First-principles data

HSE06 gives cubic Nb6GeSb [No. 200] (remark: doubtful: it includes the strain energy of another functional's geometry) a ΔE_f of -0.4 eV/atom. SCAN+rVV10 gives Y2Ag2ZrSnS8 [C2/m] a ΔE_f of -1.4 eV/atom. PBEsol predicts that orthorhombic Gd3Pd3AlGa2 [No. 38] has a ΔE_f of -0.9 eV/atom. r2SCAN predicts that rhombohedral In2Al5P3As4 [No. 160] has a ΔE_f of -0.6 eV/atom. rVV10 gives triclinic C4H5NO4Se [No. 2] a ΔE_f of -0.3 eV/atom. HSE06 gives tetragonal MgAg2Cd [No. 123] a ΔE_f of -0.2 eV/atom. PET-OMat-S (machine-learned potential) predicts that tetragonal ZrCoZn5 [No. 123] has a ΔE_f of -0.2 eV/atom. SCAN+rVV10 gives monoclinic CCl3F3Si [No. 12] (remark: doubtful: it includes the strain energy of another functional's geometry) a ΔE_f of -1.6 eV/atom. LDA gives orthorhombic Sc2MnCuGe4 [No. 38] (remark: doubtful: it includes the strain energy of another functional's geometry) a ΔE_f of -0.5 eV/atom. WC gives Zr2WMo [P4mm] a ΔE_f of 0.0 eV/atom. rMS-RPBEl predicts that tetragonal Ti6MnCo [No. 139] (remark: doubtful: it includes the strain energy of another functional's geometry) has a ΔE_f of -0.2 eV/atom. PET-MAD-S 1.6 (machine-learned potential) predicts that monoclinic In2F3 [No. 12] has a ΔE_f of -2.3 eV/atom. PET-OMat-S (machine-learned potential) gives orthorhombic U2CoPtSn [No. 26] (remark: doubtful: it relaxed to a cell whose proportions differ from the given one's by over 8%) a ΔE_f of -0.4 eV/atom. mBEEF gives WSn3S4Se4 [R3m] (remark: doubtful: it includes the strain energy of another functional's geometry) a ΔE_f of -0.3 eV/atom. OFR2 gives hexagonal MgYAu2 [No. 194] a ΔE_f of -0.8 eV/atom. PET-MAD-S 1.6+D3(BJ) (machine-learned potential) gives CdIn2S4 [R-3m] a ΔE_f of -0.8 eV/atom. r2SCAN+rVV10 gives rhombohedral Sn2Zn5S7 [No. 160] a ΔE_f of -0.8 eV/atom. GAM gives tetragonal InBiTa2O8 [No. 82] a ΔE_f of -1.9 eV/atom. N12 predicts that Zr2IrRh3 [R-3m] (remark: doubtful: it includes the strain energy of another functional's geometry) has a ΔE_f of -0.6 eV/atom. mBEEF gives tetragonal PtAuNiGa [No. 129] (remark: doubtful: it includes the strain energy of another functional's geometry) a ΔE_f of -0.3 eV/atom. mBEEF gives tetragonal MnCo2Al [No. 123] (remark: doubtful: it includes the strain energy of another functional's geometry) a ΔE_f of -0.4 eV/atom. As measured, MnCo2Al (alloy, Pm-3m) has a formation enthalpy of -110.4 kJ/mol (298 K, high-temperature direct synthesis calorimetry). r2SCAN gives monoclinic BaCuNiF6 [No. 5] a ΔE_f of -2.8 eV/atom. HSE06 gives orthorhombic MoPtTi [No. 65] a ΔE_f of -0.5 eV/atom. r2SCAN gives orthorhombic Tl3Na6SbAs2O12 [No. 23] a ΔE_f of -1.6 eV/atom. PET-OMat-S (machine-learned potential) gives Na2LiAsSe4 [I-4] a ΔE_f of -0.7 eV/atom. PBEsol gives Mn3Sb [Cmcm] (remark: doubtful: it relaxed to a cell whose proportions differ from the given one's by over 8%) a ΔE_f of 0.0 eV/atom. PBEsol predicts that ZrSi5CGe5 [P3m1] has a ΔE_f of 0.3 eV/atom. PET-OMat-S (machine-learned potential) predicts that Cs2Sc2Bi2S [I4/mmm] (remark: doubtful: it includes the strain energy of another functional's geometry) has a ΔE_f of -0.9 eV/atom. rVV10 gives triclinic C4N5Te3 [No. 2] a ΔE_f of 0.5 eV/atom. LDA predicts that trigonal TiPtS4 [No. 164] (remark: doubtful: it includes the strain energy of another functional's geometry) has a ΔE_f of -1.0 eV/atom. r2SCAN+D3(BJ) predicts that TaCl3Br [C2/m] has a ΔE_f of -1.5 eV/atom. PBEsol predicts that orthorhombic MgLaPtIn3 [No. 51] has a ΔE_f of -0.6 eV/atom.